First-principles data

rhombohedral BaTiO3 (space group R3m) | r²SCAN | lowest optical phonon frequency at Γ (imaginary shown as negative) 171.1 cm⁻¹ | Tr(κ_L)/3 at room temperature 7.418 W/(m K) | in-plane (⊥ c) lattice thermal conductivity at room temperature 7.589 W/(m K) | phonon thermal conductivity along the c-axis at room temperature 7.074 W/(m K) | isotropic average of the lattice thermal conductivity tensor at room temperature in the absence of isotopic disorder 7.449 W/(m K) [measured: BaTiO3 (P4mm): thermal conductivity 3 W/(m K) (ceramic), thermal conductivity 5.5 W/(m K) (in the basal plane, 300 K, steady state), thermal conductivity 4 W/(m K) (along c, 300 K, steady state)]
rhombohedral MgHg3S2Te2 (space group R3m), -2% biaxial strain in the (0001) plane | r²SCAN | lowest optical phonon frequency at Γ (imaginary shown as negative) 16.78 cm⁻¹